DFT results

According to PBE+D3, a neutral As vacancy (3-fold site) in InBAs2 (P3m1) (36-atom cell) has a density of states within about 0.4 eV of the Fermi level of 0.198 states/eV per atom.
At the revPBE+D3(BJ) level, Ge substituting for As (next to 3 Al and 1 In) in In3AlP2As2 (R3m) (12.5% Ge) (remark: doubtful) shows a net spin moment of the cell of 0.301 μB and a largest spin moment on one atom of 0.054 μB.
According to GGA-PBE, the (11-20) surface of Ti (P6/mmm) (6.9 Å film) has a theoretical band gap of 0.00 eV. In experiments on bulk Ti (hexagonal), the band gap is 0 eV (a metal, no gap).
At the r2SCAN+D3(BJ) level, a 2D sheet of hexagonal In$_{2}$SeS (P6$_{3}$mc, hexagonal) (1 monolayer) shows a theoretical band gap of 2.13 eV.
According to optB88-vdW, a film with its surfaces parallel to the (001) planes of Hf$_{3}$C$_{2}$N (thickness ~14 Å, B replacing the outermost C atoms) has a work function of 4.61 eV.
According to GGA-PBEsol, monoclinic SnGe$_{3}$O$_{8}$ (C2/m, monoclinic) has a density of 6.374 g/cm³, a mean distance to the nearest neighbour of 1.907 Å, a lattice constant a of 8.975 Å, a lattice constant b of 5.957 Å, a lattice constant c of 4.528 Å and a β of the conventional cell of 90.80 °.
At the r²SCAN level, orthorhombic TlTaS$_{3}$(010) (Pnma, orthorhombic) (3.5 Å thick film) shows a theoretical smallest direct gap of 1.597 eV. As measured, bulk TlTaS3 (chain structure of edge-sharing double octahedra, Pnma) has a band gap of 0.78 eV (powder, optical measurement).
At the vdW-DF2 level, a neutral vacancy on the O sublattice (site 2 of 2) in orthorhombic HInO$_{2}$ (Pmn2$_{1}$, orthorhombic) (supercell size: 32 atoms) shows a theoretical widest gap near the Fermi level of 1.550 eV and a theoretical gap between filled and empty levels of 1.550 eV. Measurements on HInO2 (Pmn21) find an optical gap of 3.7 eV (at an unstated temperature, by diffuse reflectance, on a powder).
According to vdW-DF2, a Nb substitutional on Hf (site 2 of 2) in monoclinic Hf$_{4}$TiC$_{5}$ (C2/m, monoclinic) (site fraction 1/12) has a density of states within about 0.4 eV of the Fermi level of 0.168 states/eV per atom.
According to GGA-PBEsol, the (100) surface of LiGaS2 (Pna21) (13.1 Å film) has an ionization potential of 6.07 eV.
According to GGA-PBE, a Mo substitutional on Fe in tetragonal Fe$_{2}$Ni (I4/mmm, tetragonal) ((001)-oriented, in-plane biaxial strain of -2%, 1 of 18 sites doped) (remark: doubtful) has a density of states within about 0.4 eV of the Fermi level of 0.842 states/eV per atom, a spin polarisation near the Fermi level of -12.64 %, a net spin moment of the cell of 43.78 μB and a largest spin moment on one atom of 2.504 μB.
At the GGA-PBEsol level, a Pb substitutional on Mo (next to 4 Mo and 4 W) in monoclinic WMo$_{2}$ (C2/m, monoclinic) (site fraction 1/24) shows a lattice constant a of 9.454 Å, a lattice constant b of 4.456 Å, a lattice constant c of 5.456 Å, a mean distance from the doped site to its 8 nearest neighbours of 2.812 Å and a change in volume per atom of 1.194 %.